compound, space group, theory, remark, result, observed
Cs2AgNiO4, "Amm2, orthorhombic", r²SCAN+U, -, maximum local magnetic moment 0.86 μ_B; saturation magnetisation μ_0M_s 0.00 T; FM stabilisation energy against the most favourable competing order -1 meV per magnetic atom, -
FeNiB2, "P2_1/m, monoclinic", r2SCAN meta-GGA, -, maximum local magnetic moment 1.58 μ_B; saturation magnetisation μ_0M_s 0.00 T; magnitude of the spin polarisation P at the Fermi energy 0.00 %; FM stabilisation energy against the most favourable competing order -58 meV per magnetic atom, -
double perovskite Bi2NiMnO6, "P2_1/c, monoclinic", r²SCAN+U, -, maximum local magnetic moment 2.73 μ_B; saturation magnetisation μ_0M_s 0.50 T; FM stabilisation energy against the most favourable competing order 17.6 meV per magnetic atom, "Bi2NiMnO6 (monoclinic rock-salt ordered double perovskite, C2): saturation moment per atom = 0.41 μB (ceramic, 5 K, SQUID magnetometry)"
Fe3Pt, Pm-3n, r2SCAN meta-GGA, -, maximum local magnetic moment 3.05 μ_B; saturation magnetisation μ_0M_s 2.06 T; magnitude of the spin polarisation P at the Fermi energy 50 %; FM stabilisation energy against the most favourable competing order 243 meV per magnetic atom, "Fe3Pt (Cu3Au type, Pm-3m): saturation moment per atom = 2.24 μB (0 K, ordered state); Fe3Pt (ordered fcc, Pm-3m): ordered moment = 2.7 μB (for Fe)"
LiNiCr(PO4)2, Pc, r²SCAN+U, the magnetic order is undecided, maximum local magnetic moment 2.44 μ_B; saturation magnetisation μ_0M_s 0.09 T; FM stabilisation energy against the most favourable competing order -10 meV per magnetic atom, -
SrCaV2O6, "Pmn2_1, orthorhombic", r2SCAN meta-GGA, the magnetic order is undecided, maximum local magnetic moment 0.82 μ_B; saturation magnetisation μ_0M_s 0.21 T; magnitude of the spin polarisation P at the Fermi energy 100 %; FM stabilisation energy against the most favourable competing order 0.0 meV per magnetic atom, -
Bi8Ni8O23, Pmc21, r²SCAN+U, -, maximum local magnetic moment 1.67 μ_B; saturation magnetisation μ_0M_s 0.00 T; FM stabilisation energy against the most favourable competing order -11 meV per magnetic atom, -
Fe4CoCu, P3m1, r2SCAN meta-GGA, -, maximum local magnetic moment 2.94 μ_B; saturation magnetisation μ_0M_s 2.12 T; magnitude of the spin polarisation P at the Fermi energy 53 %; FM stabilisation energy against the most favourable competing order 82 meV per magnetic atom, -
Ni4CoGeO8, F-43m, r²SCAN+U, -, maximum local magnetic moment 2.91 μ_B; saturation magnetisation μ_0M_s 0.25 T; FM stabilisation energy against the most favourable competing order -157 meV per magnetic atom, -
Gd3O3N, P-31m, r2SCAN meta-GGA, the magnetic order is undecided, maximum local magnetic moment 6.79 μ_B; saturation magnetisation μ_0M_s 0.00 T; FM stabilisation energy against the most favourable competing order -4 meV per magnetic atom, -
CsBa3, Fm-3m, r²SCAN+rVV10, the magnetic order is undecided, maximum local magnetic moment 0.26 μ_B; saturation magnetisation μ_0M_s 0.00 T; magnitude of the spin polarisation P at the Fermi energy 0.00 %, -
Ta3Co2Ni4Zn3, "P-3m1, trigonal", r2SCAN meta-GGA, -, maximum local magnetic moment 1.40 μ_B; saturation magnetisation μ_0M_s 0.00 T; magnitude of the spin polarisation P at the Fermi energy 0.00 %; FM stabilisation energy against the most favourable competing order -49 meV per magnetic atom, -
Co2Ni3As2, "Ibam, orthorhombic", r2SCAN meta-GGA, -, maximum local magnetic moment 1.07 μ_B; saturation magnetisation μ_0M_s 0.00 T; magnitude of the spin polarisation P at the Fermi energy 0.00 %; FM stabilisation energy against the most favourable competing order -22 meV per magnetic atom, -
PtVO4, "P2_1/m, monoclinic", r²SCAN+U, the magnetic order is undecided, maximum local magnetic moment 0.79 μ_B; saturation magnetisation μ_0M_s 0.00 T; FM stabilisation energy against the most favourable competing order -0.5 meV per magnetic atom, -
ErCoGe, "P-62m, hexagonal", r2SCAN meta-GGA, 4f moments left out; the magnetic order is undecided, maximum local magnetic moment 1.66 μ_B; saturation magnetisation μ_0M_s 0.00 T; magnitude of the spin polarisation P at the Fermi energy 0.00 %; FM stabilisation energy against the most favourable competing order -85 meV per magnetic atom, -
NbSiO4, "I4_1/amd, tetragonal", r2SCAN meta-GGA, -, maximum local magnetic moment 0.54 μ_B; saturation magnetisation μ_0M_s 0.00 T; FM stabilisation energy against the most favourable competing order -13 meV per magnetic atom, -
NaHfS2, "P6_3/mmc, hexagonal", rev-vdW-DF2, the magnetic order is undecided, maximum local magnetic moment 0.05 μ_B; saturation magnetisation μ_0M_s 0.02 T; FM stabilisation energy against the most favourable competing order 0.0 meV per magnetic atom, -
RuVO4, "P2/c, monoclinic", r2SCAN meta-GGA, -, maximum local magnetic moment 0.36 μ_B; saturation magnetisation μ_0M_s 0.00 T; FM stabilisation energy against the most favourable competing order -4 meV per magnetic atom, -
MnCo3, "P4/mmm, tetragonal", r2SCAN meta-GGA, -, maximum local magnetic moment 3.36 μ_B; saturation magnetisation μ_0M_s 2.29 T; magnitude of the spin polarisation P at the Fermi energy 34 %; FM stabilisation energy against the most favourable competing order 205 meV per magnetic atom, "Co0.75Mn0.25 (alloy, Fm-3m): ordered moment = 0.6 μB (for Co, average moment), saturation moment per atom = 0.5 μB (magnetisation)"
AlMoF6, "R32, rhombohedral", r²SCAN+U+rVV10, -, maximum local magnetic moment 1.74 μ_B; saturation magnetisation μ_0M_s 0.00 T; FM stabilisation energy against the most favourable competing order -3 meV per magnetic atom, -
Mg2VO3, "C2/m, monoclinic", r²SCAN+U, -, maximum local magnetic moment 2.19 μ_B; saturation magnetisation μ_0M_s 0.00 T; FM stabilisation energy against the most favourable competing order -202 meV per magnetic atom, -
Fe3CoSi4, "P3, trigonal", GGA-PBEsol, the magnetic order is undecided, maximum local magnetic moment 0.56 μ_B; saturation magnetisation μ_0M_s 0.14 T; magnitude of the spin polarisation P at the Fermi energy 17 %; FM stabilisation energy against the most favourable competing order 1 meV per magnetic atom, -
Li6BiTe2, P-3m1, r²SCAN+D4, -, maximum local magnetic moment 0.08 μ_B; saturation magnetisation μ_0M_s 0.01 T; magnitude of the spin polarisation P at the Fermi energy 14 %, -
Li2Ni19Si6O32, "C2/m, monoclinic", r2SCAN meta-GGA, the magnetic order is undecided, maximum local magnetic moment 1.67 μ_B; saturation magnetisation μ_0M_s 0.13 T; FM stabilisation energy against the most favourable competing order -84 meV per magnetic atom, -
ε-TiO, -, r²SCAN+U, -, maximum local magnetic moment 0.56 μ_B; saturation magnetisation μ_0M_s 0.00 T; magnitude of the spin polarisation P at the Fermi energy 0.00 %; FM stabilisation energy against the most favourable competing order -23 meV per magnetic atom, -
Ti2NbCd3, "Amm2, orthorhombic", r2SCAN meta-GGA, -, maximum local magnetic moment 0.59 μ_B; saturation magnetisation μ_0M_s 0.00 T; magnitude of the spin polarisation P at the Fermi energy 0.00 %; FM stabilisation energy against the most favourable competing order -12 meV per magnetic atom, -
FeAlBP3O12, "P-6, hexagonal", r²SCAN+U, -, maximum local magnetic moment 4.02 μ_B; saturation magnetisation μ_0M_s 0.00 T; FM stabilisation energy against the most favourable competing order -5 meV per magnetic atom, -
NaMoO2, "R-3m, rhombohedral", r²SCAN+U, -, maximum local magnetic moment 1.76 μ_B; saturation magnetisation μ_0M_s 0.00 T; FM stabilisation energy against the most favourable competing order -121 meV per magnetic atom, -
MnTe2, P-3m1, r2SCAN meta-GGA, -, maximum local magnetic moment 3.69 μ_B; saturation magnetisation μ_0M_s 0.44 T; magnitude of the spin polarisation P at the Fermi energy 69 %; FM stabilisation energy against the most favourable competing order 56 meV per magnetic atom, "MnTe2 (Pa-3): ordered moment = 4.28 μB (for Mn, 4 K, neutron diffraction)"
TiNb5InSb, Pmm2, r2SCAN meta-GGA, the magnetic order is undecided, maximum local magnetic moment 0.34 μ_B; saturation magnetisation μ_0M_s 0.00 T; magnitude of the spin polarisation P at the Fermi energy 0.00 %; FM stabilisation energy against the most favourable competing order -3.9 meV per magnetic atom, -
CaNi2O4, "Pbcm, orthorhombic", r2SCAN meta-GGA, -, maximum local magnetic moment 0.83 μ_B; saturation magnetisation μ_0M_s 0.00 T; FM stabilisation energy against the most favourable competing order -4 meV per magnetic atom, -
A15 Ti3Ir, Pm-3n, r2SCAN meta-GGA, -, maximum local magnetic moment 0.34 μ_B; saturation magnetisation μ_0M_s 0.07 T; magnitude of the spin polarisation P at the Fermi energy 1 %; FM stabilisation energy against the most favourable competing order -4.1 meV per magnetic atom, -